Q: What does TM give for BaIr2O6 (P-31m)?
A: The electronic DOS in a window of about ±0.4 eV centered on the Fermi energy is 0.555 states/eV per atom.

Q: What does OFR2 give for iodine substituting for selenium in Y<sub>2</sub>Ga<sub>2</sub>Se (R-3m, #166) (substitution level 1/7)?
A: The electronic DOS in a window of about ±0.4 eV centered on the Fermi energy is 0.228 states/eV per atom.

Q: What does HISS give for CoSnF<sub>6</sub> (R-3, #148)?
A: The theoretical largest energy gap near the Fermi level is 5.363 eV, the theoretical highest occupied to lowest unoccupied eigenvalue gap is 5.363 eV and the largest local magnetic moment (spin contribution) is 2.756 Bohr magnetons.

Q: What does HSE06 give for the (11-20) surface plane of Mg<sub>2</sub>PtSn (P6<sub>3</sub>/mmc, #194) (d<sub>slab</sub> = 11.5 Å)?
A: The theoretical energy gap is 0.0 eV.

Q: What does LDA give for CsCo2P2 (I4/mmm)?
A: The electronic DOS in a window of about ±0.2 eV centered on the Fermi energy is 0.545 states/eV per atom.

Q: What does r2SCAN give for a neutral missing silicon atom (9-fold site) in Pt<sub>2</sub>NiSi<sub>4</sub> (R-3m, #166) (28-atom supercell, elemental reference states)?
A: The E<sub>form</sub> is 1.7 eV.

Q: What does r²SCAN+SOC give for Li substituting for Sb in tetradymite-type Sb2SeTe2 (R-3m) (1 in 14) (remark: doubtful: it includes the strain energy of another functional's geometry)?
A: The ΔE<sub>sub</sub> is -0.9 eV.

Task: estimate the HSE06 result for the (111) surface plane of Sc<sub>6</sub>In<sub>2</sub>O (Fm-3m, #225) (d<sub>slab</sub> = 5.1 Å).
Answer: electronic DOS in a window of about ±0.2 eV centered on the Fermi energy 0.989 states/eV per atom

Q: What does r2SCAN give for neutral interstitial oxygen in TaFePt<sub>14</sub> (P4/mmm, #123) (32-atom supercell, elemental reference states)?
A: The E<sub>form</sub> is 2.1 eV.

Q: What does SCAN+rVV10 give for aluminum substituting for gallium (site 2 of 2) in InGa<sub>3</sub>As<sub>2</sub>Sb<sub>2</sub> (C2, #5) (substitution level 1/12) (remark: doubtful: it includes the strain energy of another functional's geometry)?
A: The ΔE<sub>sub</sub> is -0.3 eV.

Task: estimate the r2SCAN result for selenium substituting for sulfur (site 1 of 3) in tetragonal indium sulfide (substitution level 1/24).
Answer: ΔE<sub>sub</sub> 0.3 eV

Task: estimate the r2SCAN result for rhodium substituting for silver in Ti<sub>2</sub>Ag (I4/mmm, #139) (substitution level 1/9).
Answer: ΔE<sub>sub</sub> -1.2 eV

Task: estimate the r2SCAN result for the (110) surface plane of BaSr<sub>4</sub>Ca<sub>8</sub> (C2/m, #12) (d<sub>slab</sub> = 10.3 Å).
Answer: E<sub>vac</sub> − E<sub>F</sub> 2.7 eV

Task: estimate the PBEsol result for DyCo2Ge2 (100) (I4/mmm, #139) (3.9 Å film).
Answer: mean nearest-neighbor separation 2.392 angstrom, slab thickness d between the centres of the outermost atoms 2.749 angstrom and shortest nearest-neighbor distance 2.328 angstrom

Q: What does r2SCAN give for the (11-20) surface of Sr2PdGa3 (P-6m2) (8.7 Å film)?
A: The surface energy is 1.0 J m-2.

Q: What does PBEsol give for a neutral missing silicon atom (next to 2 Si and 8 W) in W<sub>9</sub>NiSi<sub>6</sub> (C2, #5) (32-atom supercell, elemental reference states)?
A: The E<sub>form</sub> is 1.8 eV.

Task: estimate the MACE-MPA-0 (machine-learned potential) result for Sc<sub>3</sub>RuCoAl<sub>3</sub>Ga (P-6, #174).
Answer: mean atomic volume 17 Å3/atom

Q: What does PBEsol give for lead metastannate (P4mm, #99) (remark: doubtful)?
A: The theoretical energy gap is 1.2 eV.
In the lab, PbSnO3 (Fd-3m) shows a band gap of 2.8 eV (powder, UV-vis diffuse reflectance).

Task: estimate the r²SCAN+rVV10 result for the (11-20) surface plane of AlB2-type ScZn<sub>2</sub> (d<sub>slab</sub> = 8.6 Å).
Answer: surface energy 1.9 J m-2

Q: What does r²SCAN+D3(BJ) give for the (110) surface plane of Sc<sub>2</sub>Zr<sub>2</sub>Ag (I4/mmm, #139) (d<sub>slab</sub> = 4.5 Å) (remark: doubtful)?
A: The electronic DOS in a window of about ±0.2 eV centered on the Fermi energy is 1.247 states/eV per atom.

Task: estimate the PBEsol result for the (010) surface plane of SrSn<sub>5</sub> (Immm, #71) (d<sub>slab</sub> = 13.9 Å) (remark: doubtful: the k-mesh, or the interpolation on it, may be too coarse).
Answer: E<sub>vac</sub> − E<sub>F</sub> 3.9 eV

Task: estimate the TASK result for a slab model of the (0001) surface of VSn<sub>2</sub> (approximately 7 Å thick, with Pb on the outermost Sn sites).
Answer: theoretical energy gap 0.0 eV

Task: estimate the r²SCAN+rVV10 result for the (100) surface of Sr2Pd4P3 (I-4m2) (6.3 Å film).
Answer: surface energy 1.4 J m-2

Task: estimate the r2SCAN result for a neutral P interstitial in In8PAs3Sb4 (R3m) (48-atom cell).
Answer: theoretical highest occupied to lowest unoccupied eigenvalue gap 0.000 eV